{"compound": "L12 FePd3", "method": "DFT-r2SCAN", "highest mode slope [cm-1/GPa]": 2.8, "highest mode Gruneisen parameter": 2.41, "least Gruneisen parameter of modes from 50 cm-1": 2.41, "bulk modulus [GPa]": 187, "expt.": "bulk modulus = 183 GPa (atomically ordered cubic (Cu3Au type), high-pressure powder neutron diffraction)"}
{"compound": "tetragonal ZnIn2Te4 (zinc indium telluride)", "space_group": "P-42m", "system": "conduction-band electrons", "method": "HSE06+SOC", "Seebeck coefficient at 900 K (doping 1e+18 per cm³) [μV/K]": -560, "Seebeck coefficient at 900 K (doping 1e+19 per cm³) [μV/K]": -364, "Seebeck coefficient at 900 K (doping 1e+20 per cm³) [μV/K]": -183}